We ran HSE06@PBE on an atomically thin sheet of W2S3Se (Pm) (1-layer) and found that its theoretical minimum direct band gap is 2.409 eV.
We ran PBEsol on the (110) surface plane of BSbO4 (I41/amd) (d_slab = 8.9 Å) and found that its γ_surf is 1.2 J m⁻².
We ran PBEsol on the (11-20) surface plane of MnCo (P-6m2) (d_slab = 4.9 Å) (remark: doubtful) and found that its net spin moment is 0.7 μB per atom.
When Pb2Si2GeC3 (Fmm2) is calculated with MACE-MPA-0 (machine-learned potential), the atomic volume is 17 A^3/atom.
We ran PBEsol on the (0001) surface plane of hcp Cu (d_slab = 4.1 Å) and found that its average nearest-neighbor distance is 2.505 angstrom, its z_max − z_min of the slab's atomic positions is 2.038 angstrom and its shortest interatomic distance d_min is 2.505 angstrom.
In the lab, CsGaS2 (C2/c) shows a volume of 30.83 Å³/atom (diffraction). When CsGaS2-mC16 (C2/c) is calculated with PBE, the atomic volume is 33 A^3/atom.
When the (11-20) surface plane of SnCd2Se2Te (P3m1) (d_slab = 6.3 Å) is calculated with PBEsol, the average nearest-neighbor distance is 2.728 angstrom, the z_max − z_min of the slab's atomic positions is 4.550 angstrom and the shortest interatomic distance d_min is 2.656 angstrom.
We ran PBE on the Br_Se defect (site 1 of 2) in Na2Ga2Se3 (C2/m) (1 of 12 replaced) and found that its lattice constant a is 7.034 angstrom, its length of lattice vector b is 12.27 angstrom, its c is 8.680 angstrom, its average distance from the dopant site to its 2 nearest neighbors is 2.796 angstrom and its change in average atomic volume is 2.369 %.
When CdZnTe2 (R3m) is calculated with HSE06@PBE, the theoretical minimum direct band gap is 1.326 eV.
We ran PBEsol on the (11-20) surface plane of AlNb2 (P63/mmc) (d_slab = 7.0 Å) and found that its average nearest-neighbor distance is 2.702 angstrom, its z_max − z_min of the slab's atomic positions is 5.261 angstrom and its shortest interatomic distance d_min is 2.636 angstrom.
We ran PBEsol on the Al_Hg defect (site 3 of 3) in HgZnS2 (P3m1) (1 of 9 replaced) and found that its substitution energy E_sub is -1.7 eV.
We ran PBEsol+D3(BJ) on the V_Al^0 defect in rhombohedral AlF3 (32-atom supercell, Al-rich conditions) (remark: doubtful: it includes the strain energy of another functional's geometry) and found that its formation enthalpy is 17.6 eV.
We ran PBE+D3(BJ) on Sb6SSe2Te6 (Cm) (remark: doubtful: the gap is so narrow that the bands may be inverted) and found that its directional harmonic mean hole mass ⟨1/mh*⟩⁻¹ is 0.172 m₀.
We ran r2SCAN on an atomically thin sheet of Ti2Se3S (remark: doubtful: it includes the strain energy of another functional's geometry) and found that its mixing energy relative to isostructural TiS2 and TiSe2 sheets is -1.684 meV per atom.
As measured, undoped WO3 (P21/c) has a band gap of 2.7 eV (indirect). We ran r2SCAN on the H_i^0 defect in cubic WO3 (supercell of 32 atoms) (remark: doubtful) and found that its theoretical largest gap near EF is 0.322 eV.
We ran HSEsol on the (010) surface plane of monoclinic Cu2GeS3 (d_slab = 16.7 Å) and found that its IP is 5.8 eV.
When the V_Se^0 defect (next to 3 Tl) in TlGaSSe (P3m1) (supercell of 32 atoms) is calculated with HSE03 (remark: doubtful: the step to a band edge, which was taken from another method's bands, may not hold here), the theoretical largest gap near EF is 0.497 eV and the theoretical highest occupied to lowest unoccupied eigenvalue gap is 0.497 eV.
We ran PBE on Ba6N2SbBi (P-6m2) and found that its lattice constant a is 7.669 angstrom and its c is 6.717 angstrom.
When RhCo2 (P3m1) is calculated with PBEsol, the ΔEf is 0.1 eV/atom.
We ran r2SCAN+D3(BJ)-ATM on Ga3AlAs2P2 (Cm) and found that its atomic volume is 21 A^3/atom.
We ran PET-OMat-S (machine-learned potential) on InGa3As2Sb2 (R3m) and found that its incompressibility is 48 GPa.
We ran PET-OMat-S (machine-learned potential) on the Al_Hg defect in Cd3HgS2Se2 (Pm) (1 of 4 replaced) and found that its substitution energy E_sub is -1.6 eV.
We ran PBEsol on an atomically thin sheet of Zr3TiSe8 and found that its ΔEf is -1.3 eV/atom.
We ran GFN1-xTB (tight binding) on the S_Mo^0 defect (site 3 of 3) in WMo3S8 (Pmm2) (supercell of 24 atoms) (remark: doubtful: it relaxed to a cell whose proportions differ from the given one's by over 8%) and found that its theoretical highest occupied to lowest unoccupied eigenvalue gap is 0.187 eV.
When a (101)-oriented film of BaZn2As2 (~12 Å thick, indexed on the ordered crystal's axes, outermost As replaced by Bi) is calculated with HSE06, the work function φ is 3.7 eV.
As measured, the (110) surface of InAs (F-43m) has an electron affinity of 4.9 eV (single crystal, (110) face, photoelectric threshold minus gap). We ran PBE on the (110) surface plane of InAs (d_slab = 13.1 Å) and found that its CBM depth below vacuum is 4.4 eV.
When the F_O defect (site 3 of 8) in Hf2TiVO8 (Pm) (1 of 16 replaced) is calculated with HSE06, the theoretical highest occupied to lowest unoccupied eigenvalue gap is 1.550 eV, the total spin magnetic moment of the cell is 3 μ_B and the largest single-site spin moment (m_max) is 1.341 μ_B.
We ran SevenNet-0 (machine-learned potential) on a neutral F interstitial in Ga5As4Sb (Cm) (30-atom cell, from the pure elements) and found that its formation enthalpy is -1.9 eV.
When InAlCTe (R3m) is calculated with MACE-MPA-0 (machine-learned potential) (remark: doubtful: it relaxed to a cell whose proportions differ from the given one's by over 8%), the incompressibility is 63 GPa.
When the H_i^0 defect in MnSe2 (Pa-3) (supercell of 24 atoms) is calculated with PBEsol (remark: not the ground state), the maximum atomic displacement in the host lattice is 0.069 angstrom.
Experimentally, CuGaSe2 (I-42d) has a volume of 21.76 Å³/atom (293 K, diffraction). When chalcopyrite CuGaSe2 (I-42d) is calculated with PET-OMat-S (machine-learned potential), the atomic volume is 23 A^3/atom.
In experiments on LiYGa4 (P-6m2), the volume is 18.48 Å³/atom (diffraction). We ran PBE on LiYGa4 (P-6m2) and found that its atomic volume is 19 A^3/atom.